| compound | symmetry | method | remark | result | measured |
|---|---|---|---|---|---|
| CrReO4 | C2/m | r²SCAN+rVV10 | - | maximum on-site magnetic moment 2.25 μB; saturation magnetisation μ_0M_s 0.00 T; modulus of the electron spin polarization P(EF) 0.00 %; energy of the lowest non-ferromagnetic order relative to the ferromagnetic state -53 meV per magnetic atom | ordered moment = 1.91 μB (for Cr, 2 K, neutron powder diffraction) |
| orthorhombic Gd2TiO5 | - | r²SCAN+U | the magnetic order is undecided | maximum on-site magnetic moment 6.87 μB; saturation magnetisation μ_0M_s 0.00 T; energy of the lowest non-ferromagnetic order relative to the ferromagnetic state -3 meV per magnetic atom | - |
| BaCu(CO3)F2 | Pbcm | r²SCAN+U+rVV10 | the magnetic order is undecided | maximum on-site magnetic moment 0.75 μB; saturation magnetisation μ_0M_s 0.12 T; energy of the lowest non-ferromagnetic order relative to the ferromagnetic state 0.0 meV per magnetic atom | - |
| cobalt(II) telluride | P63/mmc | r²SCAN+rVV10 | - | maximum on-site magnetic moment 1.49 μB; saturation magnetisation μ_0M_s 0.00 T; modulus of the electron spin polarization P(EF) 0.00 %; energy of the lowest non-ferromagnetic order relative to the ferromagnetic state -15 meV per magnetic atom | - |